First-principles data

[DFT-PBEsol] ferroelectric lithium tantalate in R3c: heat of formation = -2.79 eV/atom; vs experiment: formation enthalpy = -1419.2 kJ/mol (hexagonal, 298 K)
[MACE-MPA-0 (machine-learned potential)] Sr2FeNbO6 in I4/m (remark: not the ground state): lowest zone-center optical phonon frequency (negative if imaginary) = -52.63 1/cm
[DFT-PBEsol] RbMnS2 in I-4m2 (remark: not the ground state): elastic stiffness coefficient c12 = 12.02 GPa, elastic stiffness coefficient c13 = 33.50 GPa, elastic stiffness coefficient c33 = 57.53 GPa, elastic stiffness coefficient c44 = 24.24 GPa, largest atomic spin magnetic moment = 3.539 Bohr magnetons, magnetocrystalline anisotropy energy (positive for an easy axis) = 0.020 meV per atom
[PET-OMAD-S (machine-learned potential)] TiPdPt6 in C2/m (remark: without LO-TO splitting): top zone-centre optical mode = 221 1/cm
[DFT (r2SCAN)] Tl3SeO4F in I4/mcm, +2.4% uniaxial strain along [001]: mean transverse normal strain = -0.932 %
[DFT-PBEsol] NiTl2F6 in P-3m1 (remark: without LO-TO splitting): top zone-centre optical mode = 589 1/cm
[DFT (r2SCAN)] AgCu4CoSn2 in Pmm2 (remark: doubtful): lattice parameter along the a axis = 4.318 Å, cell parameter along the c axis = 4.836 Å
[hybrid DFT (HSE06)] BeMg2SeTe2 in Imm2, +2.4% biaxial strain in the (010) plane: calculated E_g (direct) = 2.711 eV, median of the energy distribution of optical transitions = 6.184 eV, strain energy = 7.867 meV per atom, direction-averaged in-plane stress σ_ip (positive for tension) = 1.914 GPa
[DFT (LDA)] NbW3S4Se4 in P-6m2, -3% biaxial strain in the (0001) plane: density of electronic states g(E) within roughly 0.4 eV on either side of the Fermi level = 0.265 states/eV per atom
[DFT (r2SCAN)] Tl2H4AsPO8 in C2: volume = 13.6 Å³/atom
[r2SCAN+D3(BJ)] p-chloranil (C6Cl4O2), at 3 GPa: lowest zone-center optical phonon frequency (negative if imaginary) = 28.27 1/cm
[DFT-PBEsol] Ni4Ag3In3 in P2/m: heat of formation = 0.05 eV/atom
[DFT-PBEsol] TiNbRh6In4 in Cmmm (remark: doubtful: it relaxed to a cell whose proportions differ from the given one's by over 8%): volume = 16.0 Å³/atom
[PET-MAD-S 1.6 (machine-learned potential)] Cd3ZnSe4 in R3m: polycrystalline shear modulus in the Voigt-Reuss-Hill approximation = 17.65 GPa, modulus of elasticity (Hill average) = 47.43 GPa, elastic stiffness coefficient c11 = 76.60 GPa, elastic stiffness coefficient c12 = 37.29 GPa, elastic stiffness coefficient c13 = 34.69 GPa, elastic stiffness coefficient c33 = 89.41 GPa
[MVS] Ag2ScGaS4 in I-42m (remark: doubtful): electron band mass = 1.34 m_0
[DFT (LDA)] RhCu7 in Fm-3m: density of electronic states g(E) within roughly 0.2 eV on either side of the Fermi level = 0.450 states/eV per atom
[hybrid DFT (HSE06)] tetragonal perovskite barium titanate: calculated energy gap = 3.35 eV; vs experiment: band gap = 3.3 eV (n-type)
[WC] manganese diboride in P6/mmm: volume = 7.5 Å³/atom; vs experiment: volume = 7.93 Å³/atom (diffraction)
[EAM (force field)] Ta4Mo3 in I4/mmm: polycrystalline shear modulus in the Voigt-Reuss-Hill approximation = 83.32 GPa, modulus of elasticity (Hill average) = 221.1 GPa, elastic stiffness coefficient c11 = 298.4 GPa, elastic stiffness coefficient c12 = 169.1 GPa, elastic stiffness coefficient c13 = 167.6 GPa, elastic stiffness coefficient c33 = 307.9 GPa
[optB86b-vdW] Nb2Co3Al in P4/mmm, +4.5% biaxial strain in the (110) plane: density of electronic states g(E) within roughly 0.2 eV on either side of the Fermi level = 0.922 states/eV per atom
[PET-MAD-S 1.6 (machine-learned potential)] TiCu6Al5 in Cmmm (remark: doubtful: it relaxed to a cell whose proportions differ from the given one's by over 8%): bulk modulus = 127 GPa
[EAM (force field)] Ti3Pd4 in I4/mmm (remark: doubtful: the cell is unstable against strain in DFT): polycrystalline shear modulus in the Voigt-Reuss-Hill approximation = 28.06 GPa, modulus of elasticity (Hill average) = 79.00 GPa, elastic stiffness coefficient c11 = 146.8 GPa, elastic stiffness coefficient c12 = 143.8 GPa, elastic stiffness coefficient c13 = 138.9 GPa, elastic stiffness coefficient c33 = 149.3 GPa
[DFT (r2SCAN)] LuVN2 in P6_3/mmc, on the lattice of LuNbN2: elastic stiffness coefficient c44 = 100.9 GPa, Hill-averaged Poisson ratio = 0.196, polycrystalline longitudinal elastic wave velocity v_l = 5.954 km/s, S-wave velocity of the polycrystalline material = 3.662 km/s, elastic Debye temperature θ_D = 529.9 K
[v2-sregTM] rock-salt YTe in Fm-3m: density of electronic states g(E) within roughly 0.2 eV on either side of the Fermi level = 0.588 states/eV per atom, mean carrier speed at the Fermi energy = 7.729 10⁵ m/s